Relaxed structures from a DFT study of Co on Y's site in YOF (R-3m)

They can include metastable forms and reference structures, such as a clean host or a free molecule. Learned potentials proposed many of the starting structures, and made any amorphous part.

A periodic cell (CoF22O22Y21, net moment 4 μB), relaxed in DD-RSH-CAM with forces of up to 0.10 eV/Å left:
66
Lattice="7.5924 -6.5752 0 -7.5924 -2.1917 6.2998 -1.8981 -7.6711 -6.2998" pbc="T T T"
F 0.039 -8.825 -5.64
Y 3.78 -13.156 -4.611
Y -1.894 -9.884 -4.624
Y 1.899 -9.862 -4.542
O -1.89 -7.656 -4.23
O 1.946 -14.2 -3.956
O 3.784 -11.041 -3.978
O 1.859 -7.637 -3.976
O -0.034 -10.929 -3.932
O 0.029 -13.145 -2.255
O -5.72 -9.864 -2.342
O 1.937 -9.872 -2.328
O 5.681 -9.85 -2.327
O -1.911 -9.542 -2.312
Co -1.848 -7.692 -2.299
O -3.549 -6.728 -2.299
O -0.274 -6.744 -2.29
Y 5.681 -7.665 -1.75
Y 3.854 -11.01 -1.731
Y -3.818 -10.912 -1.737
Y 0.037 -10.912 -1.709
Y -5.617 -7.692 -1.722
Y 1.881 -7.717 -1.72
Y -0.058 -4.415 -1.708
F 2.001 -12.067 -0.776
F -1.915 -11.894 -0.819
F 1.792 -5.545 -0.82
F -5.658 -12.026 -0.714
F -7.564 -8.789 -0.676
F 3.764 -8.814 -0.703
F -0.04 -2.205 -0.69
F -4.018 -8.922 -0.552
F -1.896 -5.229 -0.559
F 0.228 -8.908 -0.547
F -1.869 -14.127 0.614
F 0.002 -11.124 0.705
F 5.632 -7.7 0.662
F -5.743 -7.597 0.707
F 1.981 -7.59 0.743
F 0.096 -4.363 0.721
F 3.702 -4.373 0.671
F -3.791 -11.05 0.79
F -1.907 -7.653 0.833
F -3.846 -4.367 0.783
Y -7.566 -8.752 1.665
Y -3.772 -8.753 1.743
Y 3.783 -8.767 1.74
Y -0.029 -8.729 1.74
Y -1.91 -5.5 1.747
Y -1.899 -12.065 1.759
Y -5.713 -5.479 1.788
Y 1.907 -5.466 1.809
O -1.883 -9.876 2.297
O 1.852 -9.847 2.298
O -3.827 -6.575 2.33
O 0.022 -6.548 2.32
O -1.85 -3.273 2.324
O -7.598 -6.65 2.376
O -3.795 -8.785 4.022
O -0.021 -8.739 4.031
O -5.723 -5.463 4.028
O -1.911 -5.479 4.013
Y -5.713 -3.278 4.544
Y -3.815 -6.57 4.555
Y -0.002 -6.544 4.553
F -1.919 -7.65 5.645

A periodic cell (CoF22O22Y21, charge -1, net moment 3 μB), relaxed in DD-RSH-CAM:
66
Lattice="7.5924 -6.5752 0 -7.5924 -2.1917 6.2998 -1.8981 -7.6711 -6.2998" pbc="T T T"
F 0.05 -8.818 -5.638
Y 3.81 -13.169 -4.56
Y -1.894 -9.846 -4.566
Y 1.912 -9.868 -4.55
O -1.896 -7.662 -4.214
O 3.799 -11.007 -3.989
O -0.004 -10.943 -3.974
O 1.888 -7.662 -4.002
O 0.012 -13.142 -2.276
O -5.714 -9.868 -2.332
O 1.916 -9.869 -2.327
O 5.683 -9.854 -2.317
O -1.894 -9.732 -2.317
O -0.099 -6.652 -2.302
O -3.686 -6.646 -2.294
Co -1.894 -7.672 -2.079
Y -3.776 -10.906 -1.751
Y 3.825 -11.009 -1.736
Y -0.009 -10.9 -1.735
Y -5.634 -7.673 -1.729
Y 1.855 -7.689 -1.741
Y 5.679 -7.672 -1.744
Y -0.042 -4.442 -1.723
F -1.909 -11.973 -0.753
F -5.665 -12.042 -0.715
F 1.946 -12.05 -0.721
F -7.581 -8.784 -0.685
F 3.768 -8.803 -0.701
F 1.858 -5.503 -0.733
F -0.028 -2.189 -0.69
F -3.967 -8.88 -0.591
F 0.174 -8.87 -0.582
F -1.901 -5.29 -0.594
F -1.878 -14.154 0.64
F -0.01 -11.056 0.712
F -3.783 -11.026 0.745
F 5.626 -7.7 0.662
F -5.733 -7.618 0.712
F 1.952 -7.619 0.729
F 0.061 -4.371 0.72
F 3.756 -4.377 0.676
F -1.904 -7.66 0.784
F -3.842 -4.373 0.752
Y -7.6 -8.775 1.738
Y -3.787 -8.755 1.731
Y 3.78 -8.765 1.74
Y -0.024 -8.745 1.728
Y -1.9 -5.487 1.733
Y -1.901 -12.061 1.754
Y -5.718 -5.484 1.767
Y 1.911 -5.467 1.778
O -1.897 -9.865 2.299
O 1.862 -9.859 2.299
O -7.604 -6.607 2.345
O -3.812 -6.569 2.317
O 0.017 -6.561 2.309
O 3.821 -6.553 2.325
O -1.885 -3.276 2.302
O -3.798 -8.769 4.013
O -0.019 -8.751 4.015
O -5.707 -5.475 4.018
O -1.895 -5.481 4.002
Y -3.798 -6.57 4.557
Y 0.007 -6.557 4.557
Y -5.712 -3.282 4.551
F -1.903 -7.659 5.632

A periodic cell (CoF22O22Y21, charge -2, net moment 2 μB), relaxed in DD-RSH-CAM with forces of up to 0.12 eV/Å left:
66
Lattice="7.5924 -6.5752 0 -7.5924 -2.1917 6.2998 -1.8981 -7.6711 -6.2998" pbc="T T T"
F 0.055 -8.814 -5.669
Y -1.848 -9.855 -4.561
Y 3.772 -13.141 -4.522
Y 1.903 -9.851 -4.54
O -1.938 -7.64 -4.212
O 0.038 -11.015 -4.015
O 3.823 -10.944 -4.025
O -3.975 -6.483 -2.353
O 0.017 -13.159 -2.285
O -1.905 -9.891 -2.303
O 1.961 -9.892 -2.311
O 5.704 -9.842 -2.314
Co -1.25 -8.043 -2.313
O 0.032 -6.558 -2.279
Y 0.03 -10.929 -1.769
Y 1.889 -7.708 -1.776
Y 3.824 -11.007 -1.741
Y -3.789 -10.923 -1.743
Y -5.654 -7.669 -1.738
Y 5.681 -7.669 -1.737
Y -0.037 -4.412 -1.717
F -5.673 -12.063 -0.709
F -1.89 -12.023 -0.738
F -7.59 -8.798 -0.681
F 3.78 -8.776 -0.702
F 1.905 -5.485 -0.696
F -0.009 -2.18 -0.681
F 1.865 -12.012 -0.63
F -3.992 -8.872 -0.602
F 0.14 -8.872 -0.567
F -1.897 -5.259 -0.581
F -1.867 -14.173 0.639
F -3.761 -11.006 0.696
F -0.039 -11.015 0.742
F 1.92 -7.657 0.7
F 5.64 -7.705 0.653
F -5.735 -7.624 0.717
F -3.844 -4.37 0.743
F 0.063 -4.373 0.717
F 3.798 -4.387 0.68
F -1.891 -7.648 0.883
Y -1.895 -12.064 1.742
Y -7.575 -8.806 1.741
Y 3.794 -8.78 1.728
Y -3.759 -8.741 1.708
Y -0.03 -8.748 1.738
Y -1.896 -5.485 1.729
Y -5.732 -5.483 1.759
Y 1.917 -5.503 1.753
O -1.899 -9.871 2.309
O 1.863 -9.862 2.297
O -5.625 -9.845 2.26
O -7.604 -6.605 2.337
O 0.026 -6.56 2.316
O 3.784 -6.616 2.283
O -3.826 -6.55 2.316
O -1.881 -3.281 2.293
O -3.788 -8.758 4.002
O -0.013 -8.755 4.016
O -5.711 -5.471 4.023
O -1.896 -5.484 4
O -3.817 -2.219 3.965
Y -5.703 -3.283 4.542
Y -3.8 -6.573 4.555
Y 0.009 -6.554 4.568
F -1.898 -7.659 5.605

A periodic cell (CoF22O22Y21, charge -3, net moment 1 μB), relaxed in DD-RSH-CAM:
66
Lattice="7.5924 -6.5752 0 -7.5924 -2.1917 6.2998 -1.8981 -7.6711 -6.2998" pbc="T T T"
F 0.095 -8.818 -5.668
Y 1.947 -9.875 -4.571
Y 3.825 -13.212 -4.508
Y -1.924 -9.826 -4.524
O -1.808 -7.633 -4.267
O 3.841 -10.973 -4
O 0.056 -10.94 -4.011
O 1.96 -7.703 -4.039
Co -2.718 -8.152 -2.386
O 0.254 -6.44 -2.359
O 0.014 -13.14 -2.287
O -1.844 -10.02 -2.326
O 1.946 -9.866 -2.335
O 5.699 -9.826 -2.317
O -3.907 -6.469 -2.285
Y -3.787 -10.891 -1.807
Y -5.633 -7.708 -1.783
Y 5.697 -7.665 -1.751
Y 3.83 -10.968 -1.731
Y 0.028 -10.927 -1.745
Y 1.886 -7.677 -1.743
Y -0.012 -4.41 -1.732
F -5.648 -12.077 -0.732
F -1.893 -12.053 -0.711
F 1.875 -12.018 -0.652
F -7.589 -8.769 -0.698
F 3.794 -8.775 -0.691
F -0.015 -2.158 -0.687
F 0.203 -8.865 -0.609
F 1.977 -5.427 -0.628
F -1.88 -5.253 -0.595
F -3.991 -8.887 -0.529
F -1.873 -14.165 0.641
F 5.637 -7.69 0.613
F -3.755 -11.032 0.699
F -0.037 -10.981 0.71
F -5.729 -7.61 0.728
F 1.929 -7.633 0.698
F -3.866 -4.381 0.719
F 0.07 -4.352 0.704
F 3.85 -4.354 0.693
F -1.906 -7.67 0.878
Y -1.902 -12.058 1.731
Y -3.773 -8.749 1.742
Y -0.015 -8.736 1.697
Y -5.72 -5.454 1.748
Y -1.903 -5.515 1.706
Y 1.904 -5.44 1.75
Y -7.543 -8.747 1.78
Y 3.835 -8.735 1.768
O -1.924 -3.372 2.234
O -1.901 -9.866 2.3
O 1.852 -9.85 2.287
O -3.833 -6.557 2.319
O 0.033 -6.551 2.294
O -7.615 -6.528 2.299
O 3.732 -6.546 2.262
O -3.78 -8.754 4.016
O -0.018 -8.742 3.992
O -5.703 -5.464 4.016
O -1.884 -5.501 3.984
O -3.89 -2.247 3.985
Y -3.786 -6.556 4.563
Y 0.018 -6.544 4.563
Y -5.729 -3.281 4.561
F -1.887 -7.662 5.616

A periodic cell (CoF22O22Y21, charge -4, net moment 2 μB), relaxed in DD-RSH-CAM:
66
Lattice="7.5924 -6.5752 0 -7.5924 -2.1917 6.2998 -1.8981 -7.6711 -6.2998" pbc="T T T"
F 0.101 -8.802 -5.66
Y 1.948 -9.877 -4.564
Y 3.823 -13.247 -4.466
Y -1.967 -9.807 -4.479
O -1.775 -7.616 -4.232
O 0.075 -10.938 -4.004
O 3.839 -10.945 -3.99
O 1.965 -7.702 -4.021
Co -2.841 -8.223 -2.443
O -0.005 -13.137 -2.281
O -1.804 -10.071 -2.294
O 1.952 -9.853 -2.317
O 5.711 -9.821 -2.307
O -3.926 -6.404 -2.256
O 0.274 -6.428 -2.347
Y -3.793 -10.843 -1.824
Y -5.593 -7.735 -1.804
Y 0.049 -10.946 -1.737
Y 3.833 -10.94 -1.711
Y 1.89 -7.674 -1.719
Y 5.698 -7.661 -1.749
Y -0.009 -4.406 -1.721
F -5.652 -12.087 -0.712
F -1.894 -12.078 -0.668
F -7.611 -8.763 -0.677
F 3.805 -8.757 -0.68
F -0.016 -2.164 -0.681
F 1.858 -12.007 -0.617
F 0.202 -8.859 -0.601
F 1.99 -5.432 -0.62
F -1.868 -5.258 -0.589
F -3.974 -8.87 -0.504
F 5.656 -7.679 0.577
F -1.877 -14.177 0.665
F -3.758 -11.009 0.707
F -0.044 -10.971 0.722
F -5.719 -7.618 0.741
F 1.917 -7.633 0.703
F -3.865 -4.393 0.718
F 0.081 -4.359 0.693
F 3.857 -4.342 0.689
F -1.906 -7.688 0.878
Y -1.908 -12.062 1.732
Y 0.003 -8.743 1.704
Y -1.907 -5.54 1.714
Y -3.775 -8.755 1.755
Y -7.535 -8.743 1.786
Y 3.925 -8.682 1.833
Y -5.712 -5.444 1.754
Y 1.883 -5.423 1.759
O 3.686 -6.501 2.243
O -1.912 -3.436 2.215
O -1.902 -9.869 2.307
O 1.838 -9.864 2.305
O -3.836 -6.566 2.329
O 0.027 -6.562 2.301
O -7.612 -6.52 2.304
O -3.776 -8.754 4.024
O -0.026 -8.741 4.001
O -5.7 -5.475 4.029
O -1.885 -5.519 3.991
O -3.944 -2.276 4.031
Y -3.774 -6.55 4.582
Y 0.018 -6.538 4.579
Y -5.75 -3.293 4.575
F -1.887 -7.663 5.619

A periodic cell (CoF22O22Y21, charge +4, net moment 2 μB), relaxed in DD-RSH-CAM with forces of up to 0.14 eV/Å left:
66
Lattice="7.5924 -6.5752 0 -7.5924 -2.1917 6.2998 -1.8981 -7.6711 -6.2998" pbc="T T T"
F -0.002 -8.739 -5.518
Y 3.779 -13.157 -4.661
Y -1.74 -9.844 -4.619
Y 1.929 -9.881 -4.505
O 1.939 -14.189 -3.992
O 3.818 -11.063 -3.956
O 0.014 -10.932 -3.902
O 1.941 -7.6 -3.913
O -1.877 -7.629 -3.794
O -0.025 -13.199 -2.306
O 1.979 -9.886 -2.29
O 5.732 -9.79 -2.336
O -1.954 -9.627 -2.291
O -0.208 -6.724 -2.247
O -3.605 -6.696 -2.139
O 3.792 -6.553 -2.088
Y -5.778 -7.752 -1.76
Y 5.806 -7.666 -1.756
Y 0.152 -11.034 -1.681
Y 3.897 -10.881 -1.711
Y 1.831 -7.804 -1.678
Co -1.895 -7.678 -1.657
Y -0.014 -4.299 -1.71
Y -3.923 -10.933 -1.604
F -1.91 -11.849 -0.88
F 1.737 -5.571 -0.859
F 2.035 -12.132 -0.836
F -5.722 -11.99 -0.673
F -7.563 -8.807 -0.689
F 3.819 -8.723 -0.695
F 0.031 -2.138 -0.7
F -4.006 -8.883 -0.646
F 0.122 -8.915 -0.641
F -1.853 -5.266 -0.641
F -1.952 -7.677 0.446
F -1.872 -14.219 0.629
F 3.715 -4.357 0.642
F -3.8 -11.057 0.717
F 0.002 -11.104 0.706
F -5.744 -7.634 0.672
F 1.933 -7.625 0.71
F 0.105 -4.283 0.705
F -3.813 -4.389 0.75
F -1.823 -1.22 0.838
Y -3.819 -8.787 1.536
Y -1.936 -5.635 1.612
Y -0.03 -8.774 1.7
Y -7.553 -8.723 1.669
Y 3.683 -8.729 1.701
Y 1.874 -5.461 1.74
Y -1.883 -12.075 1.751
Y -5.706 -5.5 1.752
O -0.053 -6.585 2.237
O 1.843 -9.853 2.254
O -1.975 -9.792 2.305
O -3.789 -6.725 2.333
O -1.834 -3.386 2.314
O -7.586 -6.636 2.369
O -1.957 -5.339 3.902
O -3.826 -2.217 3.908
O -0.002 -8.723 3.979
O -5.692 -5.432 3.985
Y -0.037 -6.53 4.49
Y -5.723 -3.25 4.502
Y -3.838 -6.43 4.563
F -1.925 -7.672 5.641

A periodic cell (CoF22O22Y21, charge +2, net moment 2 μB), relaxed in DD-RSH-CAM with forces of up to 0.16 eV/Å left:
66
Lattice="7.5924 -6.5752 0 -7.5924 -2.1917 6.2998 -1.8981 -7.6711 -6.2998" pbc="T T T"
F -0.026 -8.793 -5.663
Y 3.788 -13.153 -4.627
Y 1.879 -9.867 -4.519
O 1.984 -14.195 -3.953
O 3.799 -11.067 -3.966
O -1.811 -7.665 -3.956
O -0.084 -10.877 -3.868
O 1.769 -7.615 -3.93
O 0.036 -13.173 -2.269
O 1.999 -9.881 -2.323
O 5.695 -9.81 -2.345
O -3.606 -6.688 -2.201
O -1.845 -9.419 -2.101
Co -2.073 -7.533 -2.041
O -0.299 -6.783 -1.942
Y 5.697 -7.629 -1.794
Y -3.941 -11.023 -1.716
Y 0.141 -10.99 -1.656
Y 3.866 -10.944 -1.708
Y 1.992 -7.752 -1.68
Y -5.671 -7.73 -1.733
Y -0.021 -4.303 -1.697
F -1.938 -11.818 -0.927
F 1.799 -5.539 -0.886
F 2.008 -12.063 -0.761
F -5.713 -12.035 -0.708
F -7.573 -8.793 -0.729
F 3.822 -8.784 -0.675
F -0.029 -2.181 -0.712
F -3.965 -8.961 -0.63
F -1.865 -5.234 -0.601
F 0.332 -8.995 -0.515
F -1.872 -14.171 0.588
F -5.735 -7.639 0.647
F -1.911 -7.648 0.615
F -0.018 -11.264 0.702
F 5.74 -7.658 0.694
F 2.015 -7.545 0.737
F 3.666 -4.357 0.694
F 0.131 -4.328 0.686
F -3.837 -11.06 0.809
F -3.797 -4.356 0.77
Y -7.561 -8.775 1.498
Y 0.008 -2.218 1.582
Y -3.774 -8.771 1.704
Y 3.793 -8.76 1.731
Y -0.026 -8.716 1.704
Y -1.929 -5.5 1.721
Y -1.908 -12.081 1.765
Y -5.705 -5.504 1.761
Y 1.908 -5.456 1.808
O -1.874 -9.858 2.242
O 1.845 -9.856 2.239
O -3.821 -6.61 2.285
O -0.009 -6.532 2.28
O -7.61 -6.787 2.426
O -1.792 -3.244 2.363
O -3.853 -2.215 3.936
O -3.782 -8.805 3.981
O -0.027 -8.716 3.994
O -1.965 -5.508 3.995
O -5.723 -5.448 3.981
Y -3.848 -6.605 4.534
Y -0.036 -6.536 4.511
Y -5.734 -3.275 4.477
F -1.942 -7.649 5.653

A periodic cell (CoF22O22Y21, charge +2, net moment 4 μB), relaxed in DD-RSH-CAM:
66
Lattice="7.5924 -6.5752 0 -7.5924 -2.1917 6.2998 -1.8981 -7.6711 -6.2998" pbc="T T T"
F -0.012 -8.799 -5.678
Y 3.785 -13.152 -4.638
Y 1.879 -9.859 -4.52
O 1.982 -14.193 -3.956
O 3.796 -11.072 -3.97
O -1.812 -7.685 -3.982
O 1.77 -7.617 -3.927
O -0.108 -10.856 -3.844
O 0.043 -13.164 -2.264
O 1.995 -9.885 -2.324
O 5.692 -9.814 -2.346
O -3.605 -6.705 -2.22
Co -2.062 -7.541 -2.075
O -1.923 -9.445 -2.004
O -0.304 -6.794 -1.971
Y 5.701 -7.632 -1.8
Y -3.922 -11.006 -1.71
Y 3.871 -10.949 -1.717
Y -5.665 -7.728 -1.73
Y 1.993 -7.75 -1.678
Y -0.022 -4.312 -1.711
Y 0.142 -10.991 -1.637
F -1.938 -11.884 -0.878
F 1.789 -5.546 -0.916
F 2.021 -12.055 -0.762
F -5.702 -12.036 -0.713
F -7.561 -8.795 -0.733
F 3.815 -8.792 -0.679
F -0.028 -2.184 -0.731
F -4.015 -8.954 -0.581
F -1.855 -5.268 -0.619
F 0.312 -8.983 -0.52
F -1.869 -14.197 0.597
F -0.012 -11.255 0.702
F 5.731 -7.658 0.667
F -5.759 -7.612 0.653
F -1.911 -7.648 0.669
F 2.016 -7.538 0.731
F 0.146 -4.329 0.667
F 3.646 -4.348 0.701
F -3.83 -11.064 0.813
F -3.775 -4.354 0.781
Y -7.557 -8.772 1.501
Y 0.012 -2.217 1.537
Y -3.775 -8.768 1.716
Y 3.803 -8.752 1.731
Y -0.024 -8.707 1.708
Y -1.922 -5.502 1.724
Y -1.909 -12.084 1.757
Y -5.703 -5.498 1.756
Y 1.905 -5.452 1.817
O -1.871 -9.864 2.242
O 1.854 -9.845 2.235
O -3.826 -6.603 2.29
O 0.002 -6.524 2.288
O -7.612 -6.779 2.419
O -1.765 -3.227 2.367
O -3.842 -2.215 3.933
O -3.776 -8.807 3.99
O -0.024 -8.714 3.997
O -1.96 -5.497 3.986
O -5.727 -5.443 3.975
Y -3.846 -6.594 4.531
Y -0.035 -6.529 4.517
Y -5.724 -3.272 4.471
F -1.95 -7.63 5.651

A periodic cell (CoF22O22Y21, charge +4, net moment 4 μB), relaxed in HSE06 with forces of up to 0.28 eV/Å left:
66
Lattice="7.5924 -6.5752 0 -7.5924 -2.1917 6.2998 -1.8981 -7.6711 -6.2998" pbc="T T T"
F -0.288 -8.653 -5.309
Y 3.52 -12.996 -4.875
Y 1.844 -9.813 -4.485
O 1.877 -7.613 -4
O 1.953 -14.175 -3.926
O 3.728 -11.043 -3.922
O -0.091 -10.957 -3.84
O -2.267 -7.166 -3.728
O -2.801 -6.979 -2.562
O 5.717 -9.785 -2.367
O -1.834 -9.396 -2.379
O -0.03 -13.257 -2.251
O 1.951 -9.811 -2.243
O -0.126 -6.797 -2.193
Y 0.223 -11.139 -1.652
Y -3.949 -11.007 -1.663
Y 3.889 -10.778 -1.687
Y -5.815 -7.85 -1.689
Y 2.011 -7.668 -1.712
Y -0.042 -4.368 -1.715
Co -1.329 -7.832 -1.43
F 2.246 -12.259 -1.122
F -1.899 -11.829 -0.891
F 1.819 -5.534 -0.777
F -3.927 -8.829 -0.726
F -1.942 -5.308 -0.674
F -0.001 -2.236 -0.69
F -5.843 -11.915 -0.573
F 0.065 -8.971 -0.579
F -7.573 -8.867 -0.628
F 3.901 -8.706 -0.645
F -1.856 -7.658 0.427
F -1.947 -14.212 0.61
F 0.126 -11.259 0.618
F 3.592 -4.302 0.646
F -3.811 -11.058 0.742
F -5.771 -7.591 0.661
F 1.939 -7.633 0.724
F 0.028 -4.395 0.709
F -3.884 -4.341 0.71
F 5.866 -7.547 0.768
Y -0.045 -2.355 1.614
Y -1.895 -12.07 1.727
Y -3.779 -8.788 1.674
Y -7.502 -8.706 1.672
Y -1.956 -5.464 1.732
Y 3.776 -8.771 1.764
Y 0.024 -8.743 1.771
Y -5.689 -5.499 1.802
Y 1.832 -5.513 1.795
O -1.853 -9.847 2.193
O -3.784 -6.619 2.239
O 1.848 -9.87 2.296
O -0.081 -6.559 2.286
O -7.623 -6.674 2.391
O -1.875 -3.261 2.363
O -3.777 -8.793 3.947
O -0.021 -8.723 4.023
O -5.726 -5.489 3.991
O -2.009 -5.459 4.033
O -3.874 -2.253 3.955
Y -1.878 -9.819 4.481
Y -3.875 -6.604 4.487
Y -0.088 -6.54 4.533
Y -5.758 -3.309 4.526
F -2.014 -7.639 5.54

A periodic cell (CoF22O22Y21, charge +3, net moment 3 μB), relaxed in HSE06 with forces of up to 0.36 eV/Å left:
66
Lattice="7.5924 -6.5752 0 -7.5924 -2.1917 6.2998 -1.8981 -7.6711 -6.2998" pbc="T T T"
F -0.244 -8.652 -5.34
Y 3.555 -13.011 -4.846
Y -1.908 -9.986 -4.583
Y 1.864 -9.811 -4.518
O -0.017 -10.986 -3.957
O 1.898 -7.592 -4.017
O 1.961 -14.152 -3.899
O 3.746 -11.046 -3.922
O -2.26 -7.419 -3.817
O -2.776 -7.156 -2.656
O 5.703 -9.768 -2.356
O -0.061 -13.203 -2.261
O 1.916 -9.796 -2.285
O -1.76 -9.639 -2.23
O -0.147 -6.825 -2.218
Y 5.712 -7.622 -1.795
Y 0.086 -11.02 -1.732
Y -3.874 -10.933 -1.688
Y 3.852 -10.747 -1.686
Y -5.852 -7.813 -1.673
Y 1.974 -7.644 -1.732
Y -0.072 -4.376 -1.696
Co -1.333 -8.018 -1.493
F 2.283 -12.264 -1.151
F -1.943 -11.968 -0.757
F 1.791 -5.515 -0.772
F -4.007 -8.802 -0.67
F 3.85 -8.699 -0.668
F -1.987 -5.276 -0.68
F 0.008 -2.23 -0.661
F -5.818 -11.926 -0.593
F -7.587 -8.843 -0.63
F 0.19 -8.911 -0.536
F -1.846 -7.689 0.398
F 0.129 -11.244 0.58
F 3.652 -4.34 0.605
F -1.931 -14.278 0.676
F 5.792 -7.577 0.718
F -5.819 -7.546 0.68
F 0.002 -4.373 0.732
F -3.905 -4.312 0.716
F -3.806 -11.03 0.753
F 1.976 -7.598 0.755
Y -1.891 -12.061 1.725
Y -3.765 -8.766 1.674
Y -7.512 -8.702 1.713
Y -1.95 -5.438 1.716
Y 0.019 -8.723 1.777
Y 3.779 -8.75 1.768
Y -5.706 -5.476 1.801
Y 1.844 -5.494 1.783
O -1.848 -9.836 2.205
O -3.784 -6.592 2.229
O 1.843 -9.852 2.307
O -0.088 -6.552 2.286
O -1.878 -3.241 2.347
O -7.636 -6.651 2.407
O -3.773 -8.758 3.958
O -0.021 -8.716 4.036
O -5.728 -5.483 3.994
O -1.997 -5.421 4.014
O -3.864 -2.236 3.959
Y -3.856 -6.566 4.487
Y -0.092 -6.519 4.542
Y -5.754 -3.304 4.54
F -1.983 -7.611 5.549

A periodic cell (CoF22O22Y21, charge +4, net moment 2 μB), relaxed in DD-RSH-CAM with forces of up to 0.24 eV/Å left:
66
Lattice="7.5924 -6.5752 0 -7.5924 -2.1917 6.2998 -1.8981 -7.6711 -6.2998" pbc="T T T"
F -0.319 -8.63 -5.294
Y 3.524 -13.001 -4.893
Y 1.843 -9.823 -4.477
O 1.891 -7.615 -4.014
O 1.97 -14.164 -3.908
O 3.718 -11.063 -3.914
O -0.069 -10.959 -3.887
O -2.358 -7.229 -3.647
O -2.793 -7.037 -2.456
O 5.699 -9.784 -2.382
O -1.606 -9.449 -2.355
O -0.039 -13.247 -2.255
O 1.929 -9.804 -2.246
O -0.096 -6.75 -2.208
Y 5.71 -7.634 -1.82
Y 0.165 -11.112 -1.683
Y 3.865 -10.772 -1.683
Y -5.824 -7.842 -1.687
Y 2.008 -7.656 -1.717
Y -0.042 -4.372 -1.732
Y -4.025 -11.061 -1.634
Co -1.263 -7.775 -1.407
F 2.225 -12.248 -1.117
F -1.95 -11.854 -0.895
F 1.825 -5.519 -0.807
F -3.892 -8.901 -0.744
F 3.883 -8.708 -0.659
F -1.941 -5.262 -0.663
F -0.002 -2.253 -0.694
F -5.872 -11.927 -0.571
F -7.576 -8.852 -0.627
F 0.119 -8.858 -0.546
F -1.843 -7.631 0.39
F -1.958 -14.249 0.635
F 0.111 -11.256 0.578
F 3.613 -4.331 0.624
F -5.758 -7.612 0.651
F 0.029 -4.394 0.718
F -3.871 -4.322 0.73
F -3.825 -11.083 0.751
F 1.978 -7.595 0.753
F 5.862 -7.559 0.756
Y -0.048 -2.365 1.598
Y -1.897 -12.071 1.721
Y -3.775 -8.794 1.662
Y -7.489 -8.699 1.679
Y -1.961 -5.459 1.736
Y 3.778 -8.759 1.77
Y 0.026 -8.73 1.777
Y -5.692 -5.485 1.779
Y 1.846 -5.5 1.793
O -1.848 -9.842 2.185
O -3.793 -6.625 2.225
O 1.843 -9.86 2.287
O -0.08 -6.553 2.294
O -7.614 -6.656 2.365
O -1.859 -3.256 2.401
O -3.775 -8.803 3.932
O -0.03 -8.721 4.022
O -5.721 -5.483 3.969
O -2.038 -5.478 4.03
O -3.902 -2.257 3.962
Y -3.887 -6.628 4.473
Y -0.095 -6.539 4.538
Y -5.783 -3.307 4.52
F -2.012 -7.646 5.532

A periodic cell (CoF22O22Y21, charge +4, net moment 6 μB), relaxed in DD-RSH-CAM with forces of up to 0.13 eV/Å left:
66
Lattice="7.5924 -6.5752 0 -7.5924 -2.1917 6.2998 -1.8981 -7.6711 -6.2998" pbc="T T T"
F -0.31 -8.645 -5.261
Y 3.526 -13.006 -4.88
Y 1.851 -9.825 -4.485
O 1.887 -7.622 -4.01
O 1.953 -14.182 -3.936
O 3.728 -11.057 -3.919
O -0.083 -10.982 -3.841
O -2.263 -7.08 -3.671
O -2.797 -6.953 -2.509
O 5.713 -9.789 -2.366
O -1.947 -9.305 -2.361
O -0.038 -13.284 -2.257
O 1.962 -9.808 -2.237
O -0.072 -6.766 -2.168
Y 0.259 -11.168 -1.667
Y -3.961 -10.999 -1.664
Y 3.889 -10.771 -1.685
Y -5.839 -7.867 -1.683
Y 2.021 -7.661 -1.717
Y -0.033 -4.382 -1.719
Co -1.305 -7.766 -1.41
F 2.231 -12.266 -1.146
F -1.883 -11.744 -0.968
F 1.854 -5.528 -0.766
F -4.017 -8.849 -0.665
F -1.933 -5.288 -0.66
F 0.008 -2.248 -0.685
F -5.851 -11.9 -0.563
F -0.001 -8.986 -0.628
F -7.568 -8.89 -0.617
F 3.919 -8.7 -0.64
F -1.869 -7.653 0.394
F -1.957 -14.179 0.579
F 0.131 -11.259 0.603
F 3.623 -4.31 0.645
F -3.798 -11.081 0.741
F 1.922 -7.661 0.71
F -5.794 -7.584 0.673
F 0.044 -4.405 0.706
F -3.895 -4.345 0.699
F 5.916 -7.535 0.804
Y -0.033 -2.388 1.6
Y -1.895 -12.076 1.732
Y -3.785 -8.798 1.669
Y -7.489 -8.705 1.691
Y -1.962 -5.46 1.734
Y 0.027 -8.758 1.765
Y 3.773 -8.785 1.758
Y -5.695 -5.502 1.8
Y 1.838 -5.526 1.788
O -1.85 -9.847 2.193
O -3.784 -6.623 2.24
O 1.847 -9.876 2.294
O -0.087 -6.571 2.272
O -1.875 -3.282 2.344
O -7.619 -6.669 2.387
O -3.772 -8.795 3.943
O -3.88 -2.258 3.944
O -0.017 -8.733 4.011
O -5.716 -5.499 3.988
O -2.008 -5.458 4.044
Y -1.873 -9.825 4.473
Y -3.865 -6.611 4.488
Y -0.09 -6.555 4.521
Y -5.757 -3.318 4.522
F -2.011 -7.655 5.542
